formula & space group & system & method & remark & result & experimental value \\
\hline
InGa5N6 & P3m1 & C substituting for N (site 1 of 6), 1 in 18 & r2SCAN & - & substitution energy 3.50 eV & - \\
cubic Hf$_3$N$_4$ & I$\bar{4}$3d, no. 220 & neutral interstitial Li atom (Li$_{i}$), in the nitrogen-rich limit, using a cell of 28 atoms & r2SCAN & - & formation energy 4.13 eV & - \\
chalcopyrite ZnSiAs$_2$ & I$\bar{4}$2d, no. 122 & - & PBE & - & calculated smallest direct gap 1.264 eV & smallest direct gap 2.13 eV (chalcopyrite, 300 K, A transition, pseudodirect material) \\
rock-salt PbSe & - & - & PBE & - & longitudinal speed of sound in a polycrystal 3.220 km/s; transverse speed of sound in a polycrystal 1.833 km/s; elastic Debye temperature 195.0 K & longitudinal speed of sound 3220 m/s (NaCl type), transverse speed of sound 1750 m/s (300 K, ultrasonic pulse-echo), Debye temperature 138 K (cubic, single crystal) \\
matlockite-type BaFCl & P4/nmm, no. 129 & - & PBE & - & calculated smallest direct gap 5.439 eV & - \\
hexagonal CrTaS$_4$ & P$\bar{6}$m2, no. 187 & Sn atom occupying a Cr lattice site (Sn$_{Cr}$), substituted fraction x = 1/4 & rev-vdW-DF2 & - & density of states within about 0.4 eV of the Fermi level 0.586 states/eV per atom; spin polarisation near the Fermi level 1.73 %; net spin moment of the cell 3.946 μB; largest spin moment on one atom 1.458 μB & - \\
orthorhombic InGa$_3$Sb$_3$As & Amm2, no. 38 & neutral Sb-site vacancy (V$_{Sb}$) (next to 2 Ga and 2 In), pure-element reservoirs, 32-atom supercell & r2SCAN+D3(BJ)-ATM & - & formation energy 1.60 eV & - \\
MgZn3F8 & Immm & - & r2SCAN & - & mean electron effective mass 0.48 m_e & - \\
orthorhombic HfTiO$_4$ & Pmn2$_1$, no. 31 & Sb atom occupying a Ti lattice site (Sb$_{Ti}$), substituted fraction x = 1/4 & PET-OMat-S (machine-learned potential) & - & substitution energy 6.20 eV & - \\
tetragonal GeO$_2$ & - & (101) slab, 4.8 Å thick film & PBEsol & - & ionization energy 8.21 eV & - \\
AuCu3-type YSn3 & Pm-3m & neutral Y-on-Sn antisite, 32-atom cell & revTPSS & - & density of states within about 0.4 eV of the Fermi level 0.550 states/eV per atom & - \\
trigonal Ge$_2$InSbTe$_5$ & P3m1, no. 156 & I atom occupying a Te lattice site (I$_{Te}$) (site 3 of 5), substituted fraction x = 1/20 & PET-MAD-S 1.6 (machine-learned potential) & doubtful: it includes the strain energy of another functional's geometry & substitution energy 0.04 eV & - \\
monoclinic Ta$_4$As$_3$P & C2, no. 5 & neutral Ta-site vacancy (V$_{Ta}$) (site 2 of 3), supercell size: 32 atoms & r2SCAN & - & mean outward shift of the defect site's first shell of neighbours -0.045 Å; largest shift of a host atom 0.110 Å & - \\
GaAlS3 & C2/m & (001) surface, 13.8 Å film & HSE06@PBE & - & electron affinity 4.82 eV & - \\
orthorhombic MnFePdPt$_5$ & Amm2, no. 38 & - & PBE & - & volume 15.0 Å³/atom & - \\
monoclinic Ge$_7$Si$_5$ & Cm, no. 8 & neutral Si-site vacancy (V$_{Si}$) (site 1 of 5), in the silicon-rich limit, using a cell of 36 atoms & SevenNet-0 (machine-learned potential) & - & formation energy 1.45 eV & - \\
orthorhombic GeSi$_3$ & Amm2, no. 38 & neutral Si-site vacancy (V$_{Si}$) (next to 4 Si), biaxial ε$_∥$ = +0.75% on (11$\bar{2}$0), 32 atoms/cell & PBEsol & - & mean outward shift of the defect site's first shell of neighbours -0.006 Å; largest shift of a host atom 0.332 Å & - \\
fcc Au & - & neutral lattice vacancy (V$_{Au}$), pure-element reservoirs, 27-atom supercell & PET-OMat-S (machine-learned potential) & - & formation energy 0.24 eV & Au (Fm-3m): vacancy formation energy 94.5 kJ/mol \\
orthorhombic Ta$_2$NbP$_3$ & Amm2, no. 38 & - & PBE & - & density of states within about 0.2 eV of the Fermi level 0.167 states/eV per atom & - \\
Al5PAs4 & Imm2 & (100) surface, 4.0 Å film & PBEsol & - & ionization energy 5.73 eV & - \\
theta-Al2O3 & C2/m & (100) surface, 17.4 Å film & r2SCAN & - & ionization energy 7.18 eV & - \\
monoclinic Hf$_2$CoNi$_2$PtSi$_4$ & Cm, no. 8 & - & PBE & doubtful: it includes the strain energy of another functional's geometry & formation energy -0.74 eV/atom & - \\
trigonal In$_4$Al$_4$AsN$_7$ & P3m1, no. 156 & - & PET-OMat-S (machine-learned potential) & - & elastic constant C44 44.96 GPa; highest zone-centre vibration of the computed cell 766.7 cm⁻¹; energy of mixing from InAlN2 and InAlAs2 in the P3m1 structure 106.6 meV/atom; Poisson's ratio (Hill average) 0.307; Vickers hardness (empirical estimate) 8.321 GPa; longitudinal speed of sound in a polycrystal 6.135 km/s & - \\
Rh & Fm-3m & (001) surface, 17.2 Å film & PBE & - & mean distance to the nearest neighbour 2.681 Å; distance between the film's outermost nuclei 15.18 Å; shortest distance between two atoms 2.650 Å & - \\
fluorite-type CoSi2 & Fm-3m & - & PBE & - & volume 12.9 Å³/atom & volume 12.87 Å³/atom (diffraction) \\
orthorhombic FePtPdNi & Pmmm, no. 47 & Ge atom occupying a Ni lattice site (Ge$_{Ni}$), Ge doping level: 12.5% & PBE & - & density of states within about 0.4 eV of the Fermi level 0.958 states/eV per atom; spin polarisation near the Fermi level -57.87 %; net spin moment of the cell 36.09 μB; largest spin moment on one atom 3.204 μB & - \\
trigonal GaAlN$_2$ & P3m1, no. 156 & at a (0001) biaxial strain of +0.5% & PBE+D3(BJ) & - & calculated widest gap near the Fermi level 2.867 eV; calculated gap between filled and empty levels 2.867 eV & - \\
rhombohedral Y$_2$Sc$_2$AlN$_5$ & R$\bar{3}$m, no. 166 & neutral Sc-site vacancy (V$_{Sc}$), pure-element reservoirs, 30-atom supercell & PET-OMat-S+D3(BJ) (machine-learned potential) & - & formation energy 9.93 eV & - \\
rhombohedral Ga$_2$NP & R3m, no. 160 & (11$\bar{2}$0) slab, 7.0 Å thick film & r2SCAN & - & ionization energy 5.52 eV & - \\
tetragonal Ga$_2$AsBi & P$\bar{4}$m2, no. 115 & neutral As-site vacancy (V$_{As}$), pure-element reservoirs, 32-atom supercell & PBE & - & formation energy 2.48 eV & - \\
In2Ga4ScAlO12 & P1 & - & r2SCAN & doubtful: it includes the strain energy of another functional's geometry & energy of mixing from InGa2AlO6 and InGa2ScO6 in the Cm structure 6.117 meV/atom & - \\
brookite TiO$_2$ & - & (010) slab, 9.3 Å thick film & r2SCAN & doubtful: it includes the strain energy of another functional's geometry & surface energy 1.11 J/m2 & TiO2 (brookite, Pbca): mean surface energy 1 J/m² (calorimetry) \\